With GGA-PBEsol, we obtain for antifluorite PbMg2 (remark: doubtful) a density of states within about 0.2 eV of the Fermi energy of 0.098 states/eV per atom. With AM05, we obtain for monoclinic ZnCdMg2O4 (Pm) (under biaxial strain of -0.8% in the (001) plane) an average volume per atom of 12.9 Å3/atom. With DFT-LDA, we obtain for NaCl-type AgF (ε_[001] = -1.2%, uniaxial) a softest optical mode frequency at q = 0 (negative if unstable) of 206.0 cm-1. With GGA-PBEsol, we obtain for In2GaSb3 (P3m1) an average volume per atom of 32.6 Å3/atom. Calculations on trigonal Zn4SSeTe2 (P3m1) with MACE-MPA-0 (machine-learned potential) (remark: without LO-TO splitting) yield a maximum zone-center phonon frequency (no LO-TO splitting) of 276 cm-1. Calculations on rhombohedral Al2GaScO6 (R3) with GGA-PBEsol (remark: doubtful) yield a hole eff. mass (directional harmonic avg.) of 1.070 m₀. Calculations on monoclinic SnVS4 (P2/m) (constrained to the VSnSe4 lattice) with DFT-LDA yield a density of states within about 0.4 eV of the Fermi energy of 0.638 states/eV per atom and a largest atomic spin magnetic moment of 0.870 μB. With GGA-PBE, we obtain for rock salt GaAs (Fm-3m) a density of states within about 0.2 eV of the Fermi energy of 0.577 states/eV per atom and a Fermi velocity averaged over the Fermi surface of 9.314 10⁵ m/s. With PET-OMAD-S (machine-learned potential), we obtain for trigonal Ga2Tl2Se3Te (P3m1) (remark: doubtful: it includes the strain energy of another functional's geometry) an E_f of -0.25 eV atom⁻¹. With PBE+D3(BJ), we obtain for monoclinic PtHfSe4 (C2/m) (under biaxial strain of +2.4% in the (100) plane) a first-shell Se bond distance (max.) of 2.686 Å and a perpendicular strain ε⊥ along the (100) normal of -2.440 %. With GGA-PBEsol, we obtain for monoclinic AlGa2PAs2 (Cm) (under biaxial strain of -1% in the (001) plane) a lattice parameter along the a axis of 12.98 Å, a lattice constant b of 3.916 Å, a c lattice constant of 5.629 Å, a mass density of 4.449 g/cm³, an average nearest-neighbor distance ⟨dNN⟩ of 2.383 Å and a shortest Ga–neighbor distance in the first coordination shell of 2.353 Å. Calculations on orthorhombic HgCdSTe (Pmm2) (under biaxial strain of +1% in the (001) plane) with PET-MAD-S 1.6 (machine-learned potential) yield an E_strain of 0.742 meV atom⁻¹ and a ⟨σ∥⟩ (tension positive) of 0.378 GPa. Calculations on a freestanding sheet of SnTiSSe3 (uniaxial Δa/a0 = +2% at fixed transverse dimensions, with a the shortest lattice vector) with GGA-PBE (remark: without LO-TO splitting) yield a maximum zone-center phonon frequency (no LO-TO splitting) of 323 cm-1. With WC, we obtain for trigonal HgPbS2 (P3m1) (remark: doubtful) an effective mass of electrons of 0.22 m₀. With DFT-LDA, we obtain for Sr2TiRuO6 (P4/mmm) (+4.5% shear strain between [100] and [001]) a net magnetic moment μ of 0.00 μB/atom. With GGA-PBE, we obtain for cubic perovskite NbSrO3 an average volume per atom of 13.4 Å3/atom. Experimentally, NbSrO3 (Pnma) has a volume of 13.07 Å³/atom (diffraction). With GGA-PBE, we obtain for ScAlO3 (Cm) (+2% biaxial strain in the (100) plane, other dimensions held) a ⟨σ∥⟩ (tension positive) of 6.032 GPa. With MACE-MPA-0 (machine-learned potential), we obtain for orthorhombic Ti2PbSrO6 (Cmcm) an isotropic shear modulus μ (Hill approximation) of 86.27 GPa, an E_Hill of 222.2 GPa, a maximum zone-centre vibrational frequency of the computational cell of 768.1 cm-1, a ν_VRH of 0.288, a longitudinal sound speed in the polycrystalline material of 6.675 km/s and a polycrystalline shear wave velocity of 3.642 km/s. Calculations on tetragonal SnCd3S2Te2 (P4/mmm) with r2SCAN meta-GGA yield an average volume per atom of 25.5 Å3/atom. Calculations on orthorhombic NiAsSe (Immm) with GGA-PBEsol yield an E_f of -0.11 eV atom⁻¹. Calculations on orthorhombic Cd5S3SeTe (Imm2) with PET-OMat-S+D3(BJ) (machine-learned potential) yield an isotropic shear modulus μ (Hill approximation) of 14.67 GPa, an E_Hill of 40.27 GPa, a ν_VRH of 0.372, a longitudinal sound speed in the polycrystalline material of 3.723 km/s, a polycrystalline shear wave velocity of 1.680 km/s and a Debye characteristic temperature from elastic data of 186.6 K. With rev-vdW-DF2, we obtain for CdBi4Te7 (P-3m1) (on the lattice of GeBi4Te7) an average nearest-neighbor distance ⟨dNN⟩ of 3.082 Å and a mean bond length between the Cd site and its 6 nearest neighbours of 3.036 Å. Calculations on trigonal LuLaO3 (P3m1) (under biaxial strain of +0.75% in the (0001) plane) with PW91 yield an E_strain of 1.216 meV atom⁻¹ and a ⟨σ∥⟩ (tension positive) of 1.886 GPa. With DFT-LDA, we obtain for tetragonal FeSbAsS (P4/nmm) a net magnetic moment μ of 0.42 μB/atom.